Simulation summary

## SbAs (C2)
DFT (LDA) results
theoretical energy band gap: 0.00 eV
expt.: SbAs (R3m): band gap 0 eV (metallic, no gap)